Computed values

Q: What does r2SCAN give for ordered Ge0.5Si0.5O2 (#44)?
A: The volume is 18.8 Å³ per atom.

As measured, NiAl (Pm-3m) has a volume of 11.96 Å³/atom (diffraction).
Q: What does PBE give for NiAl (Pmmn)?
A: The volume is 12.6 Å³ per atom.

Task: estimate the PET-OMat-S (machine-learned potential) result for RhAl3 (#123).
Answer: volume 15.3 Å³ per atom

Task: estimate the PBEsol result for Sr2ZrRuO6 (I4/m) (+1.6% uniaxial strain along [001]).
Answer: volume 12.9 Å³ per atom

Q: What does LDA give for Pb2SrCaTi4O12 (#139)?
A: The volume is 11.5 Å³ per atom.

Q: What does PET-OMat-S (machine-learned potential) give for nickel aluminum oxide (#227) (uniaxial strain ∥ [110]: -1.5%)?
A: The volume is 9.7 Å³ per atom.

Q: What does revPBE+D3(BJ) give for berndtite (tin(IV) sulfide) (#164)?
A: The volume is 21.6 Å³ per atom.

Task: estimate the PBEsol result for SiC7 (P-43m) (+2.4% biaxial strain in the (001) plane).
Answer: volume 7.1 Å³ per atom

Q: What does PBEsol give for HfSnO4 (P4/mmm)?
A: The volume is 10.8 Å³ per atom.

Q: What does MACE-MPA-0 (machine-learned potential) give for Sc2InGaO6 (R3)?
A: The volume is 11.8 Å³ per atom.

Q: What does AM05 give for ordered Ga0.25Al0.75N (#215)?
A: The volume is 10.7 Å³ per atom.

Task: estimate the PBE result for Fe5CoSe6 (#164).
Answer: volume 15.9 Å³ per atom